DFT results

PBE+D3(BJ) predicts that hexagonal Cu1 Se1 in P6₃mc, #186 has a ΔEf of -0.04 eV atom⁻¹. When Cu1 Se1 (P63/mmc) is measured, the formation enthalpy is -39.5 kJ/mol (powder, 298.15 K, calorimetry).

DFT-LDA gives trigonal ordered Cd₀.₈₇₅Zn₀.₁₂₅Se in P3m1, #156 (remark: doubtful: it includes the strain energy of another functional's geometry) a ΔEf of -0.53 eV atom⁻¹.

GGA-PBE predicts that Be8NiZn4 in I4/mmm has a ΔEf of 0.15 eV atom⁻¹.

r²SCAN predicts that rhombohedral ordered HgS₀.₅Se₀.₅ in R-3m, #166 has a ΔEf of -0.07 eV atom⁻¹.

GGA-PBEsol predicts that rhombohedral Ge7 S3 Se4 in R3m, #160 (ordered R3m structure with 29% unlike-atom pairs) has a ΔEf of -0.26 eV atom⁻¹.

r²SCAN gives GeVCSn in P3m1 (remark: doubtful: it includes the strain energy of another functional's geometry) a ΔEf of 0.42 eV atom⁻¹.

MACE-MPA-0 (machine-learned potential) predicts that hexagonal Ge₂Sb₂Te₅ in P-3m1, #164 (remark: doubtful: it includes the strain energy of another functional's geometry) has a ΔEf of -0.13 eV atom⁻¹. When it is measured, the formation enthalpy is -96.16 kJ/mol (layered tetradymite-like, 298 K, silver-saturated, extrapolated from 455-505 K, EMF of galvanic cells).

LAK gives tetragonal Ba1 P2 Pd2 in P4/mmm, #123 a ΔEf of -0.85 eV atom⁻¹.

r²SCAN predicts that hexagonal Al1 Na1 O4 Si1 in P6₃, #173 has a ΔEf of -2.99 eV atom⁻¹. When Al1 Na1 O4 Si1 (carnegieite) is measured, the formation enthalpy is -2104.3 kJ/mol (298 K).

GGA-PBEsol predicts that rhombohedral Al2 Cd3 O6 in R3m, #160 has a ΔEf of -1.79 eV atom⁻¹.

SevenNet-l3i5 (machine-learned potential) gives tetragonal F2 H1 Sc1 in P4/mmm, #123 a ΔEf of -2.74 eV atom⁻¹.

GGA-PBE predicts that orthorhombic Co2 Nb1 P2 Re1 in Pmn2₁, #31 has a ΔEf of -0.63 eV atom⁻¹.

GGA-PBEsol predicts that hexagonal C2 N3 Nb4 Zr1 in P-6m2, #187 has a ΔEf of -0.89 eV atom⁻¹.

PBE+D3(BJ) predicts that trigonal ordered WS₁.₅Te₀.₅ in P3m1, #156 has a ΔEf of -0.69 eV atom⁻¹.

GGA-PBE gives tetragonal As1 P1 Pb1 Zn2 in P4mm, #99 a ΔEf of -0.03 eV atom⁻¹.

GGA-PBE predicts that orthorhombic Hf1 O6 Zr2 in Immm, #71 (remark: doubtful: it includes the strain energy of another functional's geometry) has a ΔEf of -3.38 eV atom⁻¹.